compound & space group & case & functional & remark & result & observed \\
\hline
Cd2ZnS3 & P3m1 & In substituting for Zn (site 1 of 2), 1 in 6 & MACE-MPA-0 (machine-learned potential) & - & substitution energy 0.6 eV & - \\
IrNiSi$_2$ & Pmn2$_1$, no. 31 & (100) face, film thickness 7.0 Å & PET-OMat-S (machine-learned potential) & - & surface energy 1.8 J/m2 & - \\
PdAu$_2$ & - & (001)-oriented film, with a thickness of about 12 Å & LDA+SOC & - & density of states within about 0.2 eV of the Fermi level 0.468 states/eV per atom & - \\
galena (lead sulphide) & Fm$\bar{3}$m, no. 225 & substitutional Sb impurity at the Pb site (Sb$_{Pb}$), 1/16 substitution & LAK & doubtful: it includes the strain energy of another functional's geometry & substitution energy 1.8 eV & - \\
α-gallium germanium telluride & - & - & SevenNet-l3i5+D3(BJ) (machine-learned potential) & - & volume 28 Å³/atom & - \\
GaBAsSb & R3m, no. 160 & - & PET-MAD-S 1.6 (machine-learned potential) & without LO-TO splitting & top optical phonon 615 cm-1 & - \\
Al2O3 & R3m & (11-20) surface, 4.5 Å film & GGA-PBEsol & - & calculated smallest direct gap 3.110 eV & bulk Al2O3 (R-3c): band gap 8.8 eV \\
CrReO$_4$ & P$\bar{4}$3m, no. 215 & - & MS2 & - & volume 14 Å³/atom & CrReO4 (C2/m): volume 10.23 Å³/atom (diffraction) \\